Mo-Ru compound MoRu<sub>5</sub> (Cmmm, No. 65) by DFT (PBEsol) -> mean atomic volume 13.7 Å³/atom
CsNa2SbSe4 (I-42m) by DFT (PBEsol) -> mean atomic volume 32.9 Å³/atom
manganese iron phosphide (MnFe<sub>3</sub>P<sub>4</sub>) (Pmm2, No. 25) by DFT-LDA -> mean atomic volume 10.7 Å³/atom
calcium lanthanum tin oxide (CaLa<sub>2</sub>SnO<sub>6</sub>) (R-3, No. 148) by WC -> mean atomic volume 14.5 Å³/atom
AgCuTeO4 (I-4) by DFT (PBEsol) -> mean atomic volume 14.6 Å³/atom
Au-Ni compound Au<sub>5</sub>Ni<sub>4</sub> (C2/m, No. 12), without spin polarization by DFT (PBEsol) -> mean atomic volume 14.1 Å³/atom
Ga<sub>5</sub>As<sub>2</sub>Sb<sub>3</sub> (R3m, No. 160), (0001) in-plane biaxial strain of +0.75% by DFT (PBEsol) -> mean atomic volume 26.5 Å³/atom
C<sub>8</sub>H<sub>6</sub>Br<sub>2</sub>N<sub>2</sub> (Pca2<sub>1</sub>, No. 29) by HSE06+D3 -> mean atomic volume 12.4 Å³/atom
NaPuCO5 (P63/mmc) by DFT (PBEsol) -> mean atomic volume 12.7 Å³/atom
Sc4RhCu2In (R-3m) by DFT (PBEsol) -> mean atomic volume 17.8 Å³/atom
cubic perovskite PbVO<sub>3</sub> by DFT (PBEsol) (remark: doubtful) -> mean atomic volume 11.4 Å³/atom; vs expt.: PbVO3 (P4mm): volume 13.53 Å³/atom (300 K, diffraction)
Ga3B3As4Sb2 (P3m1) by r2SCAN meta-GGA (remark: doubtful: two programs disagree under PBEsol) -> mean atomic volume 19.9 Å³/atom
lanthanum indium germanide (La<sub>3</sub>In<sub>4</sub>Ge<sub>2</sub>) (C2/m, No. 12), (001) in-plane biaxial strain of -3% by PET-OMAD-S (machine-learned potential) -> mean atomic volume 25.8 Å³/atom
hafnium oxide (HfO<sub>3</sub>) (Cmcm, No. 63), (010) in-plane biaxial strain of +1% by rev-vdW-DF2 -> mean atomic volume 11.9 Å³/atom
IrCo2PdGa4 (R-3m) by DFT (PBEsol) -> mean atomic volume 12.9 Å³/atom
AuAlGeSe<sub>4</sub> (I-4, No. 82) by DFT-LDA -> mean atomic volume 23.3 Å³/atom
Al<sub>4</sub>B<sub>3</sub>P<sub>3</sub>As<sub>4</sub> (R3m, No. 160) by PET-MAD-S 1.6 (machine-learned potential) -> mean atomic volume 18.0 Å³/atom
hafnium carbide (Hf<sub>6</sub>C) (P-31m, No. 162) by r²SCAN+SOC -> mean atomic volume 20.1 Å³/atom
Pd-Cu compound Pd<sub>5</sub>Cu<sub>4</sub> (I4/mmm, No. 139) by DFT (PBEsol) -> mean atomic volume 13.2 Å³/atom
2H-barium nickelate (P6<sub>3</sub>/mmc, No. 194), (0001) in-plane biaxial strain of +2% by HSE06 hybrid DFT -> mean atomic volume 13.7 Å³/atom; vs expt.: unstrained BaNiO3 (P63/mmc): volume 13.20 Å³/atom (diffraction)
Mo-Ru-Co compound MoRu<sub>4</sub>Co<sub>3</sub> (Cmm2, No. 35), under 4.5 GPa pressure by r2SCAN meta-GGA -> mean atomic volume 12.6 Å³/atom
Au-Cu-Zn compound AuCuZn<sub>2</sub> (Pmmn, No. 59), (001) in-plane biaxial strain of -2.4% by PET-OMat-S (machine-learned potential) -> mean atomic volume 14.4 Å³/atom; vs expt.: unstrained AuCuZn2 (Fm-3m): volume 14.26 Å³/atom (diffraction)
tantalum molybdenum arsenide (Ta<sub>2</sub>MoAs<sub>6</sub>) (C222, No. 21) by DFT (PBEsol) -> mean atomic volume 16.6 Å³/atom
Hf-Zr-Co compound Hf<sub>2</sub>ZrCo<sub>9</sub> (R-3m, No. 166) by r2SCAN meta-GGA -> mean atomic volume 12.5 Å³/atom
As<sub>2</sub>S<sub>2</sub>Se (R-3m, No. 166) by PET-OMat-S+D3(BJ) (machine-learned potential) -> mean atomic volume 21.0 Å³/atom
Rb<sub>2</sub>GeBr<sub>3</sub>Cl<sub>2</sub>I (Cm, No. 8), Cm-ordered, unlike-pair fraction 60% by PET-MAD-S 1.6 (machine-learned potential) -> mean atomic volume 32.9 Å³/atom
mercury tantalum oxide (HgTa<sub>2</sub>O<sub>6</sub>) (P4<sub>2</sub>/mnm, No. 136) by r2SCAN meta-GGA -> mean atomic volume 12.8 Å³/atom
CsPbI3 (Cmcm) by AM05 -> mean atomic volume 44.9 Å³/atom; vs expt.: CsPbI3 (Pnma): volume 44.51 Å³/atom (295 K, diffraction)
tungsten molybdenum vanadium carbide (WMo<sub>3</sub>VC<sub>5</sub>) (Amm2, No. 38), +1% uniaxial deformation along [001] by r2SCAN meta-GGA -> mean atomic volume 10.2 Å³/atom
scandium germanide (Sc<sub>5</sub>Ge<sub>3</sub>) (P6<sub>3</sub>/mcm, No. 193), +0.8% uniaxial deformation along [1-100] by PET-OMAD-S (machine-learned potential) -> mean atomic volume 19.6 Å³/atom
chalcopyrite zinc germanium arsenide, under 2 GPa pressure by MACE-MPA-0+D3(BJ) (machine-learned potential) -> mean atomic volume 22.0 Å³/atom; vs expt.: ZnGeAs2 (I-42d) at ambient pressure: volume 22.40 Å³/atom (diffraction)
AgCuHgSnTe<sub>4</sub> (I-4, No. 82), +3% uniaxial deformation along [100] by BEEF-vdW -> mean atomic volume 34.3 Å³/atom